| compound | space group | system | functional | remark | result | observed |
|---|---|---|---|---|---|---|
| Lu3S2 | R-3m, no. 166 | - | r2SCAN+SOC | - | cell volume per atom 21.9 A^3/atom | - |
| Al2RuY | Cmcm, no. 63 | - | PBEsol | - | electronic density of states near the Fermi level (within about 0.2 eV) 0.645 states/eV per atom; G_VRH 34.33 GPa; Young's modulus E in the Hill approximation 92.12 GPa; Poisson's ratio (Voigt–Reuss–Hill average) 0.342; longitudinal sound speed in the polycrystalline material 5.095 km/s; transverse acoustic velocity vT in polycrystalline form 2.498 km/s | - |
| BiF5N2 | Immm, no. 71 | applied [010]–[100] shear of +3.6% | r2SCAN+D3(BJ) | - | strain-induced change in total energy 0.443 meV per atom; tangential stress 0.234 GPa | - |
| LiScSeTe | P3m1, no. 156 | - | PET-MAD-S 1.6 (machine-learned potential) | without LO-TO splitting | highest Γ-point phonon frequency 362 cm⁻¹ | - |
| Cu3La2Pd | Pmm2, no. 25 | - | WC | doubtful: it includes the strain energy of another functional's geometry | formation energy -0.35 eV/atom | - |
| Br5Cs2Mo | P4/mmm, no. 123 | - | LDA | not the ground state; doubtful: it includes the strain energy of another functional's geometry | formation energy -1.39 eV/atom | - |
| BN | Fmm2, no. 42 | - | rev-vdW-DF2 | - | calculated band gap Eg 3.35 eV | BN (hexagonal, P63/mmc): band gap = 5.95 eV (single crystal, direct) |
| AsRhSe | P2_13, no. 198 | biaxially strained by -1.5% in the (111) plane | r2SCAN | - | cell volume per atom 17.4 A^3/atom | - |
| Ba2IrPdO6 | Fm-3m | - | PET-OMat-S (machine-learned potential) | not the ground state | cell volume per atom 14.2 A^3/atom | - |
| monoclinic AlNbO4 | C2/m | - | PBEsol | without LO-TO splitting | highest Γ-point phonon frequency 921 cm⁻¹ | - |
| Pb2SSnTe2 | P3m1, no. 156 | biaxially strained by -1.6% in the (0001) plane | vdW-DF3-opt2 | - | cell volume per atom 30.3 A^3/atom | - |
| Nd2P2PdPt | P-6m2, no. 187 | same cell size and shape as La2PtPdP2 | PBEsol | - | mean nearest-neighbour (NN) spacing 2.668 angstrom; mean distance between the neodymium site and the 12 closest atoms 3.149 angstrom | - |
| FNdS | Cmme, no. 67 | - | HSE06 | - | total magnetic moment per atom 0.00 μB/atom | - |
| MoN | P6_3/mmc, no. 194 | +1% [0001] uniaxial strain, lateral dimensions fixed | HSE12s | - | calculated band gap Eg 0.00 eV | unstrained MoN (P63mc): band gap = 0 eV (a metal, no gap) |
| CdK2S4Sn | I-4, no. 82 | - | PBEsol | - | formation energy -0.87 eV/atom | - |
| BaCaO2 | P4/mmm, no. 123 | - | vdW-DF-cx | - | cell volume per atom 17.7 A^3/atom | - |
| MgO3Si | Ibam, no. 72 | applied [001]–[010] shear of +3.38% | GW (G₀W₀@r2SCAN) | - | calculated band gap Eg 7.34 eV | unstrained MgO3Si (enstatite, Pbca): band gap = 8.8 eV (300 K, normal-incidence specular reflectance) |
| Bi2PdPt2 | R-3m, no. 166 | biaxially strained by +2% in the (0001) plane | r2SCAN | - | unit cell dimension a 4.283 angstrom; unit-cell parameter c 20.54 angstrom; mass density 13.96 g/cm³; mean nearest-neighbour (NN) spacing 2.774 angstrom; d_min(Bi–first shell) 2.769 angstrom; distance from bismuth to the furthest atom in its first coordination sphere 2.918 angstrom | - |
| MoN2V | Pnnm, no. 58 | - | PBEsol | - | bulk modulus B0 367 GPa | - |
| Rh2Cu3 | I4/mmm | - | PBEsol | - | bulk modulus B0 207 GPa | - |
| NiPtRu2 | Cmmm, no. 65 | biaxially strained by +1.6% in the (100) plane | HSE06 | - | electronic density of states near the Fermi level (within about 0.2 eV) 0.929 states/eV per atom; Fermi velocity averaged over the Fermi surface 5.264 10⁵ m/s; strain-induced change in total energy 10.02 meV per atom; mean in-plane normal stress in the tension-positive convention 6.976 GPa | - |
| LaY2Tl3Se6 | C2/m | - | SevenNet-l3i5 (machine-learned potential) | - | formation energy -1.42 eV/atom | - |
| OsRuFe2P8 | C2/m | - | PBEsol | without LO-TO splitting | highest Γ-point phonon frequency 507 cm⁻¹ | - |
| CaBi2SnO6 | R3 | -0.5% uniaxial strain along [11-20] | PBEsol | - | minimum optical phonon frequency ω_min at the Γ point (imaginary modes negative) 74.92 cm⁻¹; mean electronic dielectric constant ε∞ 5.655; mean long-wavelength refractive index 2.378 | - |
| BeTe2Zn | I-42d, no. 122 | - | PBEsol | without LO-TO splitting | highest Γ-point phonon frequency 480 cm⁻¹ | - |
| Pb2MgS3 | P-3m1 | - | rev-vdW-DF2 | without LO-TO splitting | highest Γ-point phonon frequency 281 cm⁻¹ | - |
| Al2Co2PbSi | Imma, no. 74 | - | rev-vdW-DF2 | - | electronic density of states near the Fermi level (within about 0.4 eV) 0.458 states/eV per atom; spin polarisation near the Fermi level 7.22 %; largest local magnetic moment (spin contribution) 0.522 Bohr magnetons | - |
| Cs2ThAu2Te4 | C2/m | - | PBEsol | - | bulk modulus B0 18 GPa | - |
| AlCaGaS4 | Cmcm, no. 63 | - | r2SCAN+rVV10 | - | cell volume per atom 22.5 A^3/atom | - |
| FK | Fm-3m, no. 225 | biaxially strained by -1.6% in the (111) plane | PBEsol+D3(BJ) | - | calculated min. direct gap 6.464 eV | unstrained FK (Fm-3m): band gap = 10.8 eV |
| Sr3STe2 | I4/mmm | - | PBEsol | - | calculated min. direct gap 1.696 eV | - |
| IrNiSi2 | Pmn2_1, no. 31 | - | mBEEF | doubtful: it includes the strain energy of another functional's geometry | formation energy -0.59 eV/atom | - |